Simulation summary

Formula	Space group	System	Theory	Remark	Result	measured
high-temperature hexagonal CsCuCl3	-	-	DFT (PBE)	-	largest atomic moment 0.55 μB; magnetisation 0.08 T; size of the spin polarisation at Fermi level 100 %; lead of parallel spins over the best other order 0.0 meV per magnetic atom	CsCuCl3 (phase not stated): ordered moment = 0.58 μB (for Cu, 4.2 K, neutron diffraction)
orthorhombic Mg3WN4	Cmcm	-	DFT (PBEsol)	-	formation energy -0.91 eV per atom	-
CuMnBr4	P2/m	-	r²SCAN+U	the magnetic order is undecided	net magnetic moment 0.00 μB per atom	-
monoclinic CuInGaO4	P2/m	-	DFT (r2SCAN)	-	calculated band gap 0.51 eV	-
monoclinic TlAgF2	C2/c	-	r²SCAN+rVV10	-	net magnetic moment 0.00 μB per atom	-
tetragonal Cs2Ge2SiSe5	P-421m	-	DFT (PBE)	-	formation energy -0.70 eV per atom	-
marcasite FeS2	-	non-spin-polarized	DFT (r2SCAN)	-	bulk modulus 155 GPa	FeS2 (Pnnm): bulk modulus = 146.5 GPa (powder, high-pressure X-ray diffraction)
orthorhombic BaCuSn2	Cmcm	-	DFT (PBE)	-	formation energy -0.45 eV per atom	-